First-principles data

Formula; Space group; Case; Theory; Remark; Result; measured
trigonal InGaAs2; P3m1, #156; -; DFT (PBEsol); -; minimum optical phonon frequency ω_min at the Γ point (imaginary modes negative) 43.64 cm^-1; -
trigonal Cd2Ga2O5; P-3m1, #164; at 4 GPa; rev-vdW-DF2; -; "unit cell dimension a 3.096 Å; unit-cell parameter c 12.33 Å; crystallographic density D_x 7.207 g cm⁻³; average distance from each atom to its closest neighbor 2.119 Å; d_min(Ga–first shell) 1.917 Å; maximum distance from Ga to its first-shell neighbors 1.917 Å"; -
hexagonal Sc5Al3N8; P-6m2, #187; -; r2SCAN meta-GGA; -; hole effective mass (harmonic mean over directions) 0.406 m₀; -
fcc palladium; -; under uniaxial strain of +0.5% in the [111] direction; DFT (PBEsol); -; "D(E) averaged from about 0.2 eV below to about 0.2 eV above E_F 2.143 states/eV per atom; mean Fermi velocity ⟨v_F⟩ 2.949 10⁵ m/s; elastic strain energy 0.187 meV/atom; uniaxial stress (+ tensile, − compressive) 1.008 GPa"; -
hexagonal NbMnSi; P-62m, #189; under biaxial strain of -3% in the (0001) plane; PET-OMat-S (machine-learned potential); -; average volume per atom 13.7 Å³ per atom; unstrained NbMnSi (P-62m): volume = 14.07 Å³/atom (diffraction)
monoclinic ZrTiN2O; Cm, #8; at 20 GPa; DFT (PBE); -; average electron effective mass 1.09 m₀; -
orthorhombic Pb4SSe3; Pmm2, #25; initialized in orthorhombic Pmm2; GFN1-xTB (tight binding); -; average volume per atom 25.8 Å³ per atom; -
cubic double perovskite BYNO; -; under uniaxial strain of -1.5% in the [111] direction; MACE-MPA-0 (machine-learned potential); -; "elastic strain energy 1.771 meV/atom; uniaxial stress (+ tensile, − compressive) -2.441 GPa"; -
trigonal ZrSiC2; P3m1, #156; -; DFT (PBE); doubtful; average electron effective mass 0.76 m₀; -
W4S7Se; P3m1; +0.8% biaxial strain in the (0001) plane; PET-OMat-S+D3(BJ) (machine-learned potential); -; average volume per atom 18.1 Å³ per atom; -
tetragonal MgCu2; I4/mmm, #139; under uniaxial strain of -3% in the [100] direction; DFT (PBE); -; average volume per atom 14.4 Å³ per atom; unstrained MgCu2 (Fd-3m): volume = 14.42 Å³/atom (diffraction)
In2GaSbAs2; P3m1; -; r2SCAN meta-GGA; -; "stiffness matrix element C44 26.29 GPa; polycrystalline Poisson's ratio ν (Hill average) 0.275; theoretical Vickers hardness (H_v, empirical model) 4.378 GPa; aggregate compressional wave velocity V_P 4.118 km/s; S-wave velocity of the polycrystalline material 2.295 km/s; elastic Debye temperature θ_D 248.5 K"; -
CuAu-ordered Ga2AsSb; P-4m2, #115; -; DFT (PBE); -; minimum optical phonon frequency ω_min at the Γ point (imaginary modes negative) 59.85 cm^-1; -
rhombohedral CdZnSn2O6; R3, #146; -; DFT (PBEsol); -; hole effective mass (harmonic mean over directions) 2.537 m₀; -
orthorhombic SrPtZn; Ima2, #46; under biaxial strain of -1.6% in the (001) plane; DFT (PBE); -; "D(E) averaged from about 0.2 eV below to about 0.2 eV above E_F 0.446 states/eV per atom; elastic strain energy 4.561 meV/atom; mean in-plane stress (negative in compression) -1.851 GPa"; -
cubic cadmium selenide; F-43m, #216; -; PBEsol0; -; calculated band gap 1.80 eV; band gap = 1.7 eV (sphalerite, 300 K, direct)
GeSi3O8; Immm; +0.75% biaxial strain in the (001) plane; RPBE+D3; -; "elastic strain energy 1.824 meV/atom; mean in-plane stress (negative in compression) 5.619 GPa"; -
trigonal Al4Se3S; P3m1, #156; -; rev-vdW-DF2; -; calculated E_g^dir 1.969 eV; -
hexagonal ReVS2Se2; P-6m2, #187; -; optB88-vdW; -; D(E) averaged from about 0.2 eV below to about 0.2 eV above E_F 0.771 states/eV per atom; -
orthorhombic Li2FeO3; Cmc21, #36; under biaxial strain of +2% in the (100) plane; PBEsol0; -; magnetization M 0.00 μB/atom; -
tetragonal Mn2FeZnC; P4/mmm, #123; under uniaxial strain of -0.8% in the [001] direction; DFT (PBE); -; "D(E) averaged from about 0.2 eV below to about 0.2 eV above E_F 0.709 states/eV per atom; near-E_F spin polarization -66.52 %; maximum local spin moment 2.416 Bohr magnetons; elastic strain energy 0.615 meV/atom; uniaxial stress (+ tensile, − compressive) -2.387 GPa"; -
HfWO5; I4mm; at 3 GPa; DFT (PBE); -; "unit cell dimension a 5.306 Å; unit-cell parameter c 9.511 Å; crystallographic density D_x 5.486 g cm⁻³; average distance from each atom to its closest neighbor 1.867 Å; d_min(Hf–first shell) 1.972 Å; maximum distance from Hf to its first-shell neighbors 2.008 Å"; -
orthorhombic Al4PAs3; Pmm2, #25; under biaxial strain of +2% in the (001) plane; HSE06@PBE; -; calculated E_g^dir 1.894 eV; -
tetragonal Al3PAs2; I-4m2, #119; -; LDA (VWN); -; hole effective mass (harmonic mean over directions) 0.252 m₀; -
monoclinic yttrium oxide; -; -; r2SCAN meta-GGA; doubtful: it includes the strain energy of another functional's geometry; total energy with respect to the Ia-3 structure 33.93 meV/atom; -
monoclinic sodium ferrite; C2/m, #12; under biaxial strain of +1.6% in the (100) plane; DFT (PBE); -; average volume per atom 11.1 Å³ per atom; unstrained NaFeO2 (Pna21): volume = 13.60 Å³/atom (diffraction)
tetragonal CaCu2Si2; I4/mmm, #139; at 6 GPa; DFT-LDA; -; volumetric change -4.801 %; -
rhombohedral Au5Sn; R32, #155; under biaxial strain of -0.75% in the (0001) plane; r2SCAN meta-GGA; doubtful: the k-mesh, or the interpolation on it, may be too coarse; "unit cell dimension a 5.079 Å; unit-cell parameter c 14.76 Å; crystallographic density D_x 16.67 g cm⁻³; average distance from each atom to its closest neighbor 2.917 Å; d_min(Sn–first shell) 2.933 Å; maximum distance from Sn to its first-shell neighbors 2.992 Å"; "unstrained Au5Sn (ζ', R32): density = 16300 kg/m³; unstrained Au5Sn (R32): a = 5.092, c = 14.333 Å (diffraction)"
fcc platinum; -; -; GFN1-xTB (tight binding); -; "stiffness matrix element C11 198.4 GPa; stiffness matrix element C12 191.2 GPa; stiffness matrix element C44 -24.17 GPa"; C11 = 346.7 GPa (fcc, 298 K), C12 = 251 GPa (fcc), C44 = 76.5 GPa (single crystal, 300 K)
TaV2MoCN3; P3m1; -; PBE+rVV10L; doubtful: it includes the strain energy of another functional's geometry; enthalpy of formation -0.78 eV atom⁻¹; -
MoSSe; -; ultrathin sheet; r2SCAN meta-GGA; -; calculated band gap 1.59 eV; -
trigonal cadmium silicon arsenide; P3m1, #156; at 2 GPa; DFT-LDA; -; "D(E) averaged from about 0.2 eV below to about 0.2 eV above E_F 0.353 states/eV per atom; mean Fermi velocity ⟨v_F⟩ 4.344 10⁵ m/s"; -